DFT results

Formula	Space group	System	Method	Remark	Result	experimental value
GeAs2O7	P63/m	on the lattice of SiAs2O7	GGA-PBEsol	doubtful	hole mass (harmonic mean over directions) 3.045 m_e	-
CrRh2Pb	I4/mmm	+2% (001) biaxial strain, out-of-plane dimension fixed	TM	-	density of states within about 0.4 eV of the Fermi level 0.621 states/eV per atom; largest spin moment on one atom 3.113 μB	-
RaAgSF	P4/nmm	+3% uniaxial strain along [001], other dimensions held	GGA-PBEsol	-	calculated band gap 1.1 eV	-
tungsten(IV) selenide (WSe2)	R-3m	-	r2SCAN+D3(BJ)	-	volume 20 Å³ per atom	WSe2 (P63/mmc): volume 20.15 Å³/atom (diffraction)
Cu2SnSiP4	I-4	-	PET-OMat-S (machine-learned potential)	-	volume 20 Å³ per atom	-
KGdSeS	P2/m	-	GGA-PBEsol	-	mean distance from the K site to its 6 nearest neighbours 3.230 Å	-
BaAl4O7	C2/c	-	r2SCAN-L	-	calculated smallest direct gap 4.014 eV	-
AgCu2Cl4	P-42m	-	PET-MAD-S 1.6 (machine-learned potential)	-	lowest optical phonon at the zone centre (negative if imaginary) 31.92 cm⁻¹	-